First-principles data

[SevenNet-l3i5 (machine-learned potential)] CoIrRu in P3m1, trigonal, neutral Ru vacancy defect (Vac(Ru)), supercell size: 27 atoms, reference: pure elements: E_f = 1.66 eV
[GGA-PBE] Na2CO3 in C2/m: lattice constant a = 8.959 Å, unit cell dimension b = 5.340 Å, cell parameter along the c axis = 6.144 Å, density = 2.450 g/cm^3, average nearest-neighbor distance = 1.692 Å, conventional unit-cell parameter β = 102.2 deg; vs lab value: a = 8.92, b = 5.245, c = 6.05 Å (single crystal, 295 K, single-crystal X-ray diffraction, on the paper's own axes), density = 2.53 g/cm³ (printed as specific gravity)
[HSE06@PBE] 2H-SnS2 in P-3m1, trigonal, nanosheet, 4 layers thick: calculated direct band gap = 2.491 eV; vs lab value: bulk SnS2 (CdI2 type (C6), P-3m1): smallest direct gap = 2.88 eV (direct transition, optical absorption)
[HSE06@PBE] SnSSe in C2/m, monoclinic, nanosheet, number of layers: 1: valence band maximum below the vacuum level = 6.61 eV
[GGA-PBEsol] YSi2NbO8 in I-4, tetragonal, F substitutional on O (F(O)) (site 1 of 2), sublattice concentration 1/16: substitutional energy = 0.43 eV
[WC] moganite (SiO2) in C2/c, (001) surface, 10.3 Å film: valence band maximum below the vacuum level = 6.72 eV; vs lab value: SiO2 (amorphous): ionisation energy = 9.4 eV
[r²SCAN] vacancy-ordered double perovskite WCs2Cl6 in Fm-3m, cubic, (110) surface, 7.2 Å thick film: E_vac − E_F = 4.19 eV
[RPBE] InCdBa3Sb4 in Cm, monoclinic: mean density of states in a window of roughly ±0.4 eV centred on E_F = 0.239 states/eV per atom
[PBEsol+D3(BJ)] SnGe10Si in Pm, monoclinic, neutral Ge vacancy defect (Vac(Ge)) (site 10 of 10), supercell size: 24 atoms, reference: pure elements (remark: doubtful: it includes the strain energy of another functional's geometry): E_f = 1.57 eV
[r2SCAN+rVV10] VSe in P6_3/mmc, hexagonal (remark: not the ground state): magnetic moment per atom = 1.29 μB per atom
[GGA-PBE] Al3CuPt in P3m1, trigonal: mean atomic volume = 15.8 A^3/atom
[PET-OMat-S (machine-learned potential)] Zn5S4Te in I-4m2, tetragonal, (100) surface, 5.8 Å thick film: surface energy per unit area = 0.36 J m⁻²